rocksaline MgMoN2, substitutional arsenic impurity at the magnesium site, 1 out of 8 | DFT-HSE06 | computed widest DOS gap near the Fermi level EF 1.097 eV | computed HOMO-LUMO gap 0.000 eV
La2CN3Cl in Cmmm, neutral C interstitial, 28-atom cell | DFT-HSE06 | computed widest DOS gap near the Fermi level EF 2.089 eV | computed HOMO-LUMO gap 2.089 eV
chalcopyrite ZnGeP2 in I-42d, Se substituting for Ge, 6.25% Se | DFT-HSE06 | computed widest DOS gap near the Fermi level EF 1.105 eV | computed HOMO-LUMO gap 1.105 eV; vs experiment: undoped ZnGeP2 (chalcopyrite, I-42d): band gap = 2.2 eV (298 K)
In5AlP4As2 in Pm | DSH | computed widest DOS gap near the Fermi level EF 1.456 eV | computed HOMO-LUMO gap 1.456 eV
SrTa4O11 in P6322, #182, substitutional scandium impurity at the tantalum site (site 1 of 2), 1 out of 8 | DFT-HSE06 | computed widest DOS gap near the Fermi level EF 4.695 eV | computed HOMO-LUMO gap 0.246 eV | net spin magnetisation per cell 2 μ_B | maximum atom-resolved spin moment 0.353 μ_B
RaHfS3 in Amm2, #38, neutral interstitial sulfur, 30 atoms/cell | AM05 | computed widest DOS gap near the Fermi level EF 0.517 eV | computed HOMO-LUMO gap 0.000 eV
cadmium orthosilicate in Fddd, #70, neutral cadmium-on-silicon antisite defect, 28 atoms/cell | B1WC | computed widest DOS gap near the Fermi level EF 1.475 eV | computed HOMO-LUMO gap 0.166 eV | net spin magnetisation per cell 2 μ_B | maximum atom-resolved spin moment 0.298 μ_B
InGaZnO4 in R3m | PBE0 | computed widest DOS gap near the Fermi level EF 3.732 eV | computed HOMO-LUMO gap 3.732 eV; vs experiment: InGaZnO4 (phase not stated): band gap = 3.4 eV
MgCrP2O7 in C2, #5, substitutional arsenic impurity at the phosphorus site, 25% As substitution | vdW-DF (remark: doubtful) | computed widest DOS gap near the Fermi level EF 1.450 eV
kyanite (Al2SiO5) in P-1, #2 | GW (G0W0 from HSE06) | computed widest DOS gap near the Fermi level EF 9.215 eV | computed HOMO-LUMO gap 9.215 eV; vs experiment: band gap = 9.4 eV (kyanite, 300 K, normal-incidence specular reflectance)
InGa2AlAs4 in Pmm2, #25 | WC | computed widest DOS gap near the Fermi level EF 0.393 eV | computed HOMO-LUMO gap 0.393 eV
3R beta-CuCNS in R3m, #160, substitutional vanadium impurity at the copper site, 25% V substitution | HSE12s (remark: doubtful: the run may have ended in a false, metastable or unconverged electronic or spin state) | computed widest DOS gap near the Fermi level EF 0.815 eV | computed HOMO-LUMO gap 0.815 eV; vs experiment: undoped CuCNS (beta, hexagonal (rhombohedral), R3m): band gap = 3.6 eV (powder, UV-visible absorption)